W3MoS6Se2 (P3m1)
functional: PBE+D3(BJ)
theoretical band gap Eg: 0.67 eV

Ga2AlPAs2 (Cm), +2% biaxial strain in the (001) plane
functional: HSE06@PBE
theoretical band gap Eg: 1.79 eV

Ba2ZrTiO6 (Fm-3m, #225)
functional: GGA-PBE
theoretical band gap Eg: 2.41 eV
experimental value: Ba2ZrTiO6 (alloy, Pm-3m): band gap = 3.3 eV (diffuse reflectance)

PbZnSSe (P3m1, #156), +1.5% uniaxial strain along [1-100]
functional: PBE0@PBE
remark: doubtful: the step to a band edge, which was taken from another method's bands, may not hold here
theoretical band gap Eg: 0.89 eV

ilmenite CdSnO3 (R-3, #148)
functional: HSE06@PBE
theoretical band gap Eg: 2.68 eV
experimental value: band gap = 3.07 eV (ilmenite)

BiNbSe4 (P2/m, #10), +4.5% biaxial strain in the (100) plane
functional: PBE+D3(BJ)
theoretical band gap Eg: 0.00 eV

AlMoN2 (P-3m1, #164), on the lattice of CrMoN2
functional: GGA-PBE
theoretical band gap Eg: 0.00 eV

cuprite (Cu2O), +3% uniaxial strain along [111], other dimensions held
functional: GGA-PBE
theoretical band gap Eg: 0.34 eV
experimental value: unstrained Cu2O (Pn-3m): band gap = 2.0 eV (0 K)

ZrS2 (P21/c, #14)
functional: rSCAN
theoretical band gap Eg: 1.03 eV
experimental value: ZrS2 (P-3m1): band gap = 1.7 eV

lanarkite-type Pb2MoO5
functional: HSE06@PBE
theoretical band gap Eg: 3.94 eV
experimental value: band gap = 4.25 eV (single crystal, optical absorption edge)

MoSSe (P3m1), +1% biaxial strain in the (0001) plane
functional: HSE06@PBE
theoretical band gap Eg: 0.69 eV
experimental value: MoSSe (P3m1): optical gap = 1.78 eV (film, 1 layer, 0 K, photoluminescence of the neutral exciton)

MgI2 (R-3m, #166)
functional: HSE06@PBE
theoretical band gap Eg: 4.18 eV

AlB3P4 (P-43m, #215)
functional: GFN1-xTB (tight binding)
theoretical band gap Eg: 0.51 eV

D1a WNi4
functional: GGA-PBE
theoretical band gap Eg: 0.00 eV

Cd4SbB3O10 (Cm, #8), -3% biaxial strain in the (010) plane
functional: HSE06@PBE
theoretical band gap Eg: 2.84 eV

h-ScN
functional: GGA-PBEsol
theoretical band gap Eg: 0.33 eV
experimental value: ScN (rock salt, Fm-3m): band gap = 1.2 eV (ARPES)

3C-SiC, -1.5% uniaxial strain along [001], other dimensions held
functional: GW (G₀W₀@LDA)
theoretical band gap Eg: 2.10 eV
experimental value: unstrained SiC (3C, F-43m): band gap = 2.2 eV (bulk)

SnPbZr2O6 (Pmm2, #25)
functional: HSE06@PBE
theoretical band gap Eg: 2.38 eV

ZrTiSeS3O2, nanosheet, +4% biaxial strain in its plane
functional: r2SCAN meta-GGA
theoretical band gap Eg: 1.32 eV

ZrVC2 (C2/m), -1.6% uniaxial strain along [100]
functional: r2SCAN meta-GGA
theoretical band gap Eg: 0.00 eV

BiSbSeTe2, nanosheet, +3.2% uniaxial strain in its plane, at right angles to a shortest lattice vector
functional: GGA-PBEsol
theoretical band gap Eg: 0.45 eV

MoGeSi (I4mm, #107), +0.8% biaxial strain in the (001) plane
functional: SCAN
theoretical band gap Eg: 0.00 eV

MgZn2O3 (Cm, #8), Cm order with 50% unlike pairs
functional: GGA-PBEsol
theoretical band gap Eg: 1.49 eV
experimental value: MgZn2O3 (alloy, P63mc): band gap = 3.99 eV (film, optical transmission)

YSc3InN5 (Cm), -1% biaxial strain in the (010) plane
functional: GGA-PBEsol
theoretical band gap Eg: 0.63 eV

WMoTe4 (P-6m2, #187)
functional: rev-vdW-DF2
theoretical band gap Eg: 0.74 eV

cubic GaN
functional: HSE06 hybrid DFT
theoretical band gap Eg: 3.04 eV
experimental value: band gap = 3.28 eV (zinc blende, direct)

HfTiSiGeO8 (I-4m2, #119), on the lattice of HfZrSiGeO8
functional: mBJ
theoretical band gap Eg: 3.34 eV

Y2O3 (R-3c, #167)
functional: vdW-DF-cx
theoretical band gap Eg: 4.50 eV
experimental value: Y2O3 (Ia-3): band gap = 5.5 eV

InGa3Se3S (P3m1, #156), -2.4% biaxial strain in the (0001) plane
functional: vdW-DF
theoretical band gap Eg: 1.36 eV

Pb2AlBiO6 (Fm-3m, #225), at 8 GPa
functional: GLLB-SC
theoretical band gap Eg: 1.70 eV

Pb2SnHfO6 (P4mm, #99)
functional: PBE0@PBE
theoretical band gap Eg: 4.25 eV

GaAl2N3 (P3m1, #156), P3m1 order with 33% unlike pairs
functional: HSE06 hybrid DFT
theoretical band gap Eg: 4.66 eV
experimental value: GaAl2N3 (alloy, P63mc): band gap = 4.87 eV (film, optical transmittance and reflectance)